Calculated properties

Formula, Space group, System, Theory, Remark, Result, experiment
WMoSi4, Cmmm, "+3% biaxial strain in the (100) plane, other dimensions held", PET-OMAD-S (machine-learned potential), -, lowest zone-center optical phonon frequency (negative if imaginary) 156.1 cm^-1, -
Mo3WS8, Pmm2, +0.8% biaxial strain in the (010) plane, CHGNet 0.3.0+D3(BJ) (machine-learned potential), -, atomic volume 17.7 A^3/atom, -
Ba2LaNbO6, C2/m, -2% biaxial strain in the (100) plane, PBEsol, -, longest La bond length in the first coordination shell 2.417 Å; strain component in the direction normal to (100) 1.535 %, -
Sr₂HfTiO₆, #38, -, PBE, -, formation energy -3.26 eV/atom, -
tin, #221, -, PBEsol, doubtful, density of states within about 0.2 eV of the Fermi energy 0.568 states/eV per atom, -
TaVSe₅, #63, at 6 GPa, TPSS, -, density of states within about 0.4 eV of the Fermi energy 0.605 states/eV per atom, -
NaCuO, I4/mmm, -1.5% uniaxial strain along [100], PBE, -, c 4.757 Å; density ρ 3.643 g/cm3; avg. NN distance r_NN 2.027 Å; minimum first-shell coordination distance d_min of O 1.848 Å; longest O bond length in the first coordination shell 1.849 Å; average lateral strain 0.460 %, "unstrained NaCuO (I4/mmm): a = 8.87, c = 4.67 Å (diffraction)"
Ga3AlN4, P3m1, -, r2SCAN, -, theoretical band gap 2.77 eV, "Al0.25Ga0.75N (alloy): optical gap = 4.2 eV (film, nanostructure, 10 K, approximate absorption edge, waveguide layer in GaN quantum dot heterostructure, photoluminescence excitation)"
MgCdCo₄O₆, #156, +1.5% biaxial strain in the (0001) plane, PBE, -, total magnetic moment per atom 1.00 μ_B/atom, -
AgCu₅Sn₂, #25, -0.8% biaxial strain in the (001) plane, r2SCAN, "doubtful: the k-mesh, or the interpolation on it, may be too coarse", E(ε) − E(0) 0.944 meV atom⁻¹, -
Sc₂Cd₃SnO₈, #8, +2% uniaxial strain along [001], PBEsol, -, theoretical band gap 1.06 eV, -
copper disulfide, #58, +0.5% uniaxial strain along [100], PBE, -, atomic volume 16.7 A^3/atom, "unstrained CuS2 (P21): volume = 15.50 Å³/atom (293 K, diffraction)"